Calculations on LiZn2AlSe4 (I-4) with PET-MAD-S 1.6 (machine-learned potential) yield a G_H of 25.73 GPa, a polycrystalline Young's modulus (Hill) of 65.94 GPa, a C11 of 71.78 GPa, a C12 of 39.86 GPa, a C13 of 38.87 GPa and a C33 of 73.75 GPa.
With HSE06, we obtain for MgHgCd2Te4 (R3m) a calculated smallest direct gap of 1.113 eV and a hole effective mass (harmonic mean over directions) of 0.205 m₀.
With HISS+SOC, we obtain for Co1 Si2 V5 (P-4m2, no. 115) a D(E) averaged from about 0.2 eV below to about 0.2 eV above E_F of 0.464 states/eV per atom.
With HSE06+D3(BJ), we obtain for ordered SnTaTe0.25Se0.75 (I4mm, no. 107) a volume of 21 A^3/atom.
Calculations on Au1 Ni2 Sn1 (F-43m, no. 216) (same cell size and shape as Ni2CuSn) with r²SCAN yield a D(E) averaged from about 0.2 eV below to about 0.2 eV above E_F of 0.479 states/eV per atom, an average v_F of 7.207 10⁵ m/s and a maximum local spin moment of 0.000 μB.
Calculations on Pd2AuTe6 (P-31m) (P-31m order with 33% unlike pairs) with PBEsol yield a D(E) averaged from about 0.4 eV below to about 0.4 eV above E_F of 0.510 states/eV per atom and a relative energy vs. the P-31m ordering with 67% heteroatomic pairs of 5.441 meV atom⁻¹.
With r²SCAN, we obtain for Mg1 Ni2 Sb2 Zr1 (R3m, no. 160) a crystallographic density D_x of 7.050 g/cm3, an average nearest-neighbour interatomic distance of 2.601 Å, a lattice constant a of 4.290 Å, a unit cell dimension c of 21.12 Å and an average distance from the Mg site to its 10 nearest neighbors of 2.865 Å.
Calculations on In1 Pd3 (Fm-3m, no. 225) with r²SCAN yield a crystallographic density D_x of 11.18 g/cm3, an average nearest-neighbour interatomic distance of 2.756 Å, a lattice constant a of 6.366 Å and an average distance from the In site to its 8 nearest neighbors of 2.756 Å.
Calculations on Mg2SnS2Te (P3m1) with SCAN (remark: doubtful: it includes the strain energy of another functional's geometry) yield a heat of formation of -1.0 eV per atom.
With r2SCAN+D4, we obtain for borazine (BNH2) (at 1 GPa) an average electron effective mass of 1.52 m₀.
Calculations on Ag1 Cd2 Cu3 O4 Si2 Te4 (C2, no. 5) with r²SCAN yield an average electron effective mass of 0.26 m₀.
Calculations on hexagonal close-packed wolfram with r²SCAN yield a volume of 16 A^3/atom. Experiment gives W (Im-3m) a volume of 15.85 Å³/atom (diffraction).
With MACE-MPA-0 (machine-learned potential), we obtain for tetragonal dimolybdenum boride (I4/mcm, no. 140) ((100) biaxial strain, ε = -3%) an E(ε) − E(0) of 38.52 meV atom⁻¹ and an avg. in-plane stress (+ = tension) of -18.52 GPa.
Calculations on ordered Ge1.5Si0.5C3 (R3m, no. 160) with rev-vdW-DF2 yield a heat of formation of 0.8 eV per atom.
With r²SCAN, we obtain for Al3 Rh5 (Cmmm, no. 65) ((001) biaxial strain, ε = -0.5%) a lattice constant a of 6.348 Å, a unit cell dimension b of 8.250 Å, a unit cell dimension c of 4.111 Å, a crystallographic density D_x of 9.186 g/cm3, an average nearest-neighbour interatomic distance of 2.561 Å and a smallest first-neighbour distance of aluminum of 2.505 Å.
With LDA, we obtain for Cd1 Pd3 (Pm-3m, no. 221) an incompressibility of 189 GPa.